PBE predicts that B2 TiRu in Pm-3m, no. 221 has a mean atomic volume of 14.6 Å^3/atom. In the lab, it shows a volume of 14.42 Å³/atom (diffraction). PBEsol gives orthorhombic In3N2Sb in Imm2, no. 44 a density of states N(E) averaged over approximately EF ± 0.2 eV of 0.213 states/eV per atom. PBEsol gives δ3-molybdenum mononitride (started as P63mc) a theoretical band gap Eg of 0.00 eV. Measurements on it find a band gap of 0 eV (hexagonal, ordered, a metal, no gap). PBEsol gives AuAgCu2In2 in P-6m2 a density of states N(E) averaged over approximately EF ± 0.2 eV of 0.233 states/eV per atom. PBE gives B2 HfRu in Pm-3m, no. 221 (remark: without LO-TO splitting) a highest Γ-point phonon frequency of 163 cm^-1. PBEsol gives Ge4WSiO8 in P2/m a ρ_calc of 5.775 g/cm³, a mean distance to the closest neighbouring atom of 1.908 Å, a lattice parameter a of 7.928 Å, a b-axis length of 2.790 Å, a lattice constant c of 8.195 Å and an interaxial angle β in the conventional cell of 90.83 deg. PBE0@PBE predicts that cubic Li3Bi in Fm-3m (-1.2% biaxial strain in the (001) plane) has a theoretical band gap Eg of 1.42 eV. Measurements on unstrained Li3Bi (Fm-3m) find a band gap of 0.7 eV (thermal gap). PBE gives rhombohedral Zr3Te2S in R32, no. 155 (+0.8% biaxial strain in the (0001) plane) a frequency of the lowest Γ-point optical mode (negative values denote imaginary frequencies) of 111.7 cm^-1. GFN1-xTB (tight binding) predicts that InGa2P3 in Cmc21 has a mean atomic volume of 23.4 Å^3/atom. PBE gives hexagonal ZrCo3B2 in P6/mmm, no. 191 (+1% uniaxial strain along [11-20]) a density of states N(E) averaged over approximately EF ± 0.2 eV of 0.562 states/eV per atom, an elastic strain energy of 0.817 meV/atom and a uniaxial stress (tension positive) of 2.814 GPa. PBE+D3(BJ) predicts that AlB3N4 in R3m has a direction-averaged optical dielectric constant of 4.824. PBEsol predicts that orthorhombic Ge7Si3 in Imm2, no. 44 has an average electron effective mass of 0.25 mₑ. HSEsol predicts that TiScAl2O6 in R3 has a theoretical band gap Eg of 0.00 eV. PBEsol gives monoclinic Si4GeCSn2 in Pm, no. 6 a mean atomic volume of 20.8 Å^3/atom. PBEsol+U gives orthorhombic ScV2CoH6 in Amm2, no. 38 a density of states N(E) averaged over approximately EF ± 0.2 eV of 0.500 states/eV per atom. SevenNet-l3i5 (machine-learned potential) predicts that orthorhombic LaPb2TaO6 in Pmm2, no. 25 (remark: without LO-TO splitting) has a highest Γ-point phonon frequency of 811 cm^-1. LDA predicts that trigonal Cd4SSe3 in P3m1, no. 156 has a theoretical lowest direct band-gap energy E_dir of 0.375 eV. PBEsol predicts that trigonal MgCdMnO3 in P3m1, no. 156 has a density of states N(E) averaged over approximately EF ± 0.4 eV of 0.102 states/eV per atom, a spin polarisation near the Fermi level of 56.38 % and a largest atomic spin magnetic moment of 4.311 μB. rev-vdW-DF2 gives 1T-MnTe2 in P-3m1 a ρ_calc of 6.840 g/cm³, a mean distance to the closest neighbouring atom of 2.672 Å, a lattice parameter a of 3.799 Å, a lattice constant c of 6.024 Å and a d_min(Mn–any atom) of 2.672 Å. In experiments on MnTe2 (Pa-3), the density is 6.15 g/cm³ (from lattice constant). SCAN predicts that a sheet of MoS2 has a theoretical lowest direct band-gap energy E_dir of 1.801 eV. r²SCAN predicts that orthorhombic Rb2Sr8Si3S5 in Fmm2, no. 42 has a ρ_calc of 3.260 g/cm³, a mean distance to the closest neighbouring atom of 2.861 Å, a lattice parameter a of 12.20 Å, a b-axis length of 16.23 Å, a lattice constant c of 11.48 Å and a mean distance d_avg of the 3 nearest atoms from the Rb site of 3.183 Å. WC gives tetragonal Ti3NbN4 in P4/mmm, no. 123 a density of states N(E) averaged over approximately EF ± 0.2 eV of 0.426 states/eV per atom. PBE+D3(BJ) predicts that Ga4Te2SeS in P3m1 (-0.8% uniaxial strain along [11-20]) has a lattice parameter a of 3.896 Å, a lattice constant c of 32.24 Å, a ρ_calc of 5.078 g/cm³, a mean distance to the closest neighbouring atom of 2.496 Å, a d_min(S–first shell) of 2.434 Å and a longest S bond length in the first coordination shell of 2.444 Å. PBEsol gives rhombohedral Be2Zn3S4Se in R3m, no. 160 (+1.6% uniaxial strain along [11-20]) an average electron effective mass of 0.21 mₑ.